Computed values

SrMoO4 (strontium molybdate(VI)) (Cmcm, No. 63) | PET-OMat-S (machine-learned potential) | mean lattice thermal conductivity at 300 K 2.207 W/(m K) | mean lattice thermal conductivity at 300 K with a single isotope of each element 2.222 W/(m K); vs experimental value: SrMoO4 (I41/a): thermal conductivity 4.2 W/(m K) (in the basal plane, 300 K)
D019 WIr3 (P63/mmc, No. 194) | r²SCAN | lattice constant a 5.510 Å | lattice constant c 4.395 Å | density 21.86 g/cm³ | mean distance to the nearest neighbour 2.712 Å | mean distance from Ir to its 12 nearest neighbours 2.733 Å; vs experimental value: a = 5.499, c = 4.394 Å (powder, time-of-flight neutron diffraction)